Computed values

1. α-PbBiVO₅, at p = 5 GPa: CHGNet 0.3.0 (machine-learned potential) volume 14.9 Å³ per atom
2. D022 TaAl3 (I4/mmm), -1.5% biaxial strain in the (100) plane: PBEsol+SOC volume 15.2 Å³ per atom; vs experiment: unstrained TaAl3 (I4/mmm): volume 15.75 Å³/atom (293 K, diffraction)
3. hexagonal Y₃Cu₂PdIn₃ (P6̄2m, hexagonal): HISS C33 92.53 GPa, C44 67.79 GPa, highest zone-center phonon frequency of the computed cell 175.1 cm-1, Poisson's ratio (Voigt–Reuss–Hill average) 0.295, longitudinal wave velocity of the polycrystalline aggregate 4.353 km/s, transverse acoustic velocity v_T in polycrystalline form 2.346 km/s
4. tetragonal platinum(II) sulfide (PtS) (P4₂/mmc, tetragonal), -1% strain applied along the [100] axis: GW (G₀W₀@r2SCAN) calculated lowest direct band-gap energy E_dir 1.463 eV; vs experiment: unstrained PtS (P42/mmc): band gap 1.4 eV (powder, diffuse reflectance)
5. rhombohedral Na₂BaSnBr₆ (R3, rhombohedral): HSE06 calculated electronic band gap 4.27 eV
6. tetragonal BaAg₂GaGe (I4mm, tetragonal): HSE06 volume 23.5 Å³ per atom
7. Sr2PtRh3 (R-3m): MACE-MPA-0 (machine-learned potential) volume 19.7 Å³ per atom
8. orthorhombic Ga₂In₂BN₅ (Imm2, orthorhombic): HSE06 frequency of the lowest Γ-point optical mode (negative values denote imaginary frequencies) -285.2 cm-1